DFT-PBE run on TiWO4 (space group Cmmm, #65), (001)-plane biaxial strain: -2.4% finished: calculated band gap = 0.00 eV
rSCAN run on LiNiP (space group P4/nmm, #129) finished: calculated band gap = 0.00 eV
vdW-DF run on ZrPdSe4 (space group P2/m, #10) finished: calculated band gap = 0.00 eV
GLLB-SC run on Ba2ZrTiO6 (space group P4/mmm, #123) finished: calculated band gap = 4.50 eV [observed: Ba2ZrTiO6 (alloy, Pm-3m): band gap 3.3 eV (diffuse reflectance)]
DFT (LDA) run on willemite-II trisilicon tetranitride finished: calculated band gap = 3.89 eV [observed: Si3N4 (amorphous): band gap 5.0 eV (approximate value)]
DFT-PBE run on tetragonal lead(II) titanate, (100)-plane biaxial strain: +2.4% finished: calculated band gap = 1.72 eV
GW (G₀W₀@PBE) run on CaMgTe2 (space group P3m1, #156), (0001)-plane biaxial strain: +1.2% finished: calculated band gap = 3.44 eV
revPBE run on W6PtCu (space group Pm-3, #200) finished: calculated band gap = 0.00 eV
HSE06@PBE run on zinc monoselenide (space group P63mc, #186) finished: calculated band gap = 2.13 eV [observed: ZnSe (phase not stated): band gap 2.7 eV (300 K, direct; zincblende and wurtzite not distinguished)]
DFT-HSE06 run on Ge2BiGaTe5 (space group P3m1, #156), (0001)-plane biaxial strain: -4.5% finished: calculated band gap = 0.00 eV
revPBE+D3(BJ) run on InGa2AlS6 (space group R3, #146) finished: calculated band gap = 1.13 eV
PBE0@PBE run on Zn2Ga3AlO8 (space group R-3m) finished: calculated band gap = 5.39 eV
DFT (LDA) run on NiAs-type molybdenum mononitride (space group P63/mmc, #194), -1% uniaxial strain parallel to [1-100] finished: calculated band gap = 0.00 eV [observed: unstrained MoN (hexagonal, ordered, P63mc): band gap 0 eV (a metal, no gap)]
GW (G₀W₀@PBE) run on Ga2AlAs3 (space group P3m1), -2.4% biaxial strain in the (10-10) plane finished: calculated band gap = 1.30 eV
HSEsol run on lead pyrotantalate (space group Fd-3m, #227), lattice parameters set to Cd2Ta2O7 values finished: calculated band gap = 2.21 eV
DFT-HSE06 run on sperrylite (platinum diarsenide) finished: calculated band gap = 0.51 eV [observed: band gap 0.8 eV (thermal gap)]